Simulation summary

At the HSEsol level, a two-dimensional crystal of 3R-MoSe2 (thickness of 2 layers) shows a computed band gap of 1.61 eV. Experimentally, MoSe2 (R3m) has an optical gap of 1.54 eV (nanostructure, 1 layer, photoluminescence).

At the revPBE+D3(BJ) level, SnPbO2 (P4mm) shows a computed band gap of 0.64 eV.

At the PBE+D3(BJ) level, a two-dimensional crystal of orthorhombic MoReS4 (molybdenum rhenium sulfide) (Pmmn) (thickness of 2 layers) shows a computed band gap of 0.00 eV.

According to DFT-PBEsol, orthorhombic Sn (001) (Cmce) (12.9 Å thin film) has a computed band gap of 0.00 eV. Measurements on bulk Sn (α, Fd-3m) find a band gap of 0.0 eV (0 K).

At the DFT-HSE06 level, monoclinic BiAsSb6Se12 (Pm) (remark: doubtful: the step to a band edge, which was taken from another method's bands, may not hold here) shows a computed band gap of 0.16 eV.

According to DFT-HSE06, a two-dimensional crystal of monoclinic HfZrS4 (hafnium zirconium sulfide) (P2/m) (1-layer) has a computed band gap of 1.91 eV.

According to PBE0, rhombohedral Ga5P3As2 (11-20) (R3m) (5.9 Å thin film) has a computed band gap of 1.69 eV. Measurements on bulk GaAs0.4P0.6 (alloy, F-43m) find a band gap of 2.1 eV (300 K).

At the DFT-r2SCAN level, the (001) surface of Ni3Sn2 (Pnma) (8.2 Å film) shows a computed band gap of 0.00 eV.

At the DFT-r2SCAN level, a two-dimensional crystal of Zr4S4TeSe3 shows a computed band gap of 0.61 eV.

At the DFT-r2SCAN level, monoclinic NaY2ScS4 (sodium yttrium scandium sulfide) (C2/m) shows a computed band gap of 0.00 eV.

At the rSCAN level, the (100) face of tetragonal HfTiO4 (hafnium titanium oxide) (I-4m2) (7.7 Å thin film) shows a computed band gap of 3.47 eV. In experiments on HfTiO4 (orthorhombic, Pbcn), the optical gap is 3.42 eV (film, annealed, indirect allowed transition, XPS Hf:Ti 0.38:0.62, optical absorption).

At the DFT-PBEsol level, Heusler Ni2MnSn (Fm-3m) shows a computed band gap of 0.00 eV.

According to WC, orthorhombic AlBN2 (Pmc2_1) has a computed band gap of 3.96 eV.

According to LAK, rhombohedral LuOF (0001) (R-3m) (6.2 Å thin film) has a computed band gap of 4.75 eV.

According to HSE06@PBE, orthorhombic SnSiO4 (100) (Pmn2_1) (8.9 Å thin film) has a computed band gap of 2.23 eV.

At the DFT-HSE06 level, rhombohedral SnGeSeTe (R3m) shows a computed band gap of 0.65 eV.

At the DFT (LDA) level, a two-dimensional crystal of α-GeSe (thickness of 2 layers) shows a computed band gap of 0.72 eV. As measured, GeSe (Pnma) has a band gap of 1.26 eV (nanostructure, 4 layers, diffuse reflectance).

At the DFT-PBEsol level, trigonal Sc2CS (P3m1) shows a computed band gap of 1.22 eV.

At the HSE06@PBE level, the (11-20) surface of LaAlH6 (R-3m) (6.4 Å film) shows a computed band gap of 3.45 eV.

At the PBEsol+D3 level, chalcopyrite AgGaS2 shows a computed band gap of 0.92 eV. Experimentally, AgGaS2 (I-42d) has a band gap of 2.73 eV.

At the HSE06@PBE level, hexagonal BN (P-6m2) shows a computed band gap of 5.63 eV. In the lab, it shows an optical gap of 6.04 eV (deep-UV cryogenic micro-photoluminescence of the exciton).

At the DFT-PBE level, monoclinic BaHgPb intermetallic (C2/m) shows a computed band gap of 0.00 eV.

At the DFT-PBEsol level, orthorhombic HfGeO4 (Fmmm) shows a computed band gap of 3.95 eV.

According to DFT-r2SCAN, tetragonal NbZrCN (110) (P4/mmm) (6.7 Å thin film) has a computed band gap of 0.00 eV.